DFT results

crystal	symmetry	system	functional	remark	result	expt.
Al$_{2}$SiO$_{5}$	C2/c	-	rSCAN	doubtful: it includes the strain energy of another functional's geometry	E − E(Pnma) 78.00 meV per atom	-
PbSnSe$_{2}$	R$\bar{3}$m	-	r2SCAN+SOC	-	cell volume per atom 28.2 Å^3/atom	-
wurtzite InSb	P63mc	+0.75% shear strain between [0001] and [11-20]	PET-OMat-S (machine-learned potential)	-	lowest zone-center optical phonon frequency (negative if imaginary) 30.92 cm^-1	-
WS$_{2}$ (tungsten disulphide)	P6$_{3}$/mmc	+3.6% biaxial strain parallel to (0001), zero out-of-plane strain	DFT (PBE)	-	m$_{h}$* (harmonic average over directions) 0.555 m0	WS2 (single layer, P63/mmc): hole mass = 0.39 m_e (monolayer, film, 300 K, parabolic fit of ARPES bands)
diamond cubic Si	Fd-3m	-	PET-MAD-S 1.6 (machine-learned potential)	without LO-TO splitting	highest Γ-point phonon frequency 510 cm^-1	highest zone-centre phonon = 520 cm⁻¹ (Raman scattering)
Sr$_{2}$TaO$_{2}$S$_{2}$	Imm2	-	MACE-MPA-0 (machine-learned potential)	-	lowest zone-center optical phonon frequency (negative if imaginary) -72.76 cm^-1	-
HfZr$_{3}$C$_{4}$	Pm$\bar{3}$m	+1% [111] uniaxial strain	DFT (PBEsol)	-	cell volume per atom 12.7 Å^3/atom	-
Sr$_{2}$GeTe$_{3}$	P$\bar{3}$m1	-	SevenNet-0 (machine-learned potential)	-	lowest zone-center optical phonon frequency (negative if imaginary) -81.72 cm^-1	-
Ga2AlP2As	P3m1	-	MACE-MPA-0 (machine-learned potential)	-	B$_{0}$ 82 GPa	-
NaLiCu2O4	P-1	+1.5% biaxial strain in the (010) plane, other dimensions held	DFT (PBE)	-	strain energy 1.794 meV per atom; mean in-plane stress (negative in compression) 2.085 GPa	-
La$_{4}$Y$_{2}$O$_{9}$	C2/m	P = 15 GPa	DFT (PBEsol)	-	length of lattice vector a 12.87 Å; length of lattice vector b 3.752 Å; cell length c 8.567 Å; density ρ 7.154 g cm⁻³; mean NN distance 2.264 Å; min. La–1NN distance 2.281 Å	-
paraelectric LN	-	-2% equibiaxial strain in (11$\bar{2}$0)	DFT (PBE)	-	cell volume per atom 10.5 Å^3/atom	unstrained LiNbO3 (R-3c): volume = 10.29 Å³/atom (diffraction)
Sn$_{3}$Sb$_{2}$	Pn$\bar{3}$m	+2% biaxial strain parallel to (001), zero out-of-plane strain	DFT (PBEsol)	-	mean NN distance 3.097 Å; min. Sb–1NN distance 3.097 Å; d$_{max}$ from Sb to its first coordination shell 3.097 Å	-
AgGaSeTe	I212121	-	DFT (PBEsol)	-	formation enthalpy -0.30 eV/atom	-
MoRh	R$\bar{3}$m	+1% equibiaxial strain in (0001)	PET-OMAD-S (machine-learned potential)	-	cell volume per atom 14.5 Å^3/atom	-
Ge$_{3}$Si$_{3}$N$_{8}$	P$\bar{6}$	-	RPBE	doubtful: it includes the strain energy of another functional's geometry	formation enthalpy -0.30 eV/atom	-